r2SCAN+U predicts that GaCrVO₄F (C2/m, No. 12) has a mean atomic volume of 12.2 A^3/atom.

r2SCAN predicts that Heusler Cu₂MnIn has a mean atomic volume of 14.7 A^3/atom. When it is measured, the volume is 14.80 Å³/atom (diffraction).

r2SCAN+rVV10 gives thallium indium sulfide (TlIn₇S₈) (R3m, No. 160) a mean atomic volume of 26.5 A^3/atom.

r2SCAN predicts that BaAgP3 (P212121) has a mean atomic volume of 23.4 A^3/atom.

HSE06 predicts that TiSnO4 (P-421m) has a mean atomic volume of 11.2 A^3/atom.

r2SCAN predicts that NaCaSnCl₃F₂ (Cm, No. 8) has a mean atomic volume of 25.5 A^3/atom.

r2SCAN predicts that GaAl3N4 (Pmn21) has a mean atomic volume of 10.6 A^3/atom.

r2SCAN+rVV10 predicts that ZnInNS (R3m, No. 160) has a mean atomic volume of 17.2 A^3/atom.

r2SCAN gives calcium zirconium tantalum oxide (Ca₃Zr₂Ta₂O₁₂) (P-1, No. 2) a mean atomic volume of 13.0 A^3/atom.

r2SCAN+rVV10 gives ordered GaSb₀.₇₅As₀.₂₅ (I-42m, No. 121) a mean atomic volume of 26.9 A^3/atom.

r2SCAN gives scandium titanium hydride (ScTiH₆) (R-3m, No. 166) a mean atomic volume of 6.2 A^3/atom.

r2SCAN+rVV10 gives neodymium iridium telluride (NdIrTe) (F-43m, No. 216) a mean atomic volume of 24.4 A^3/atom.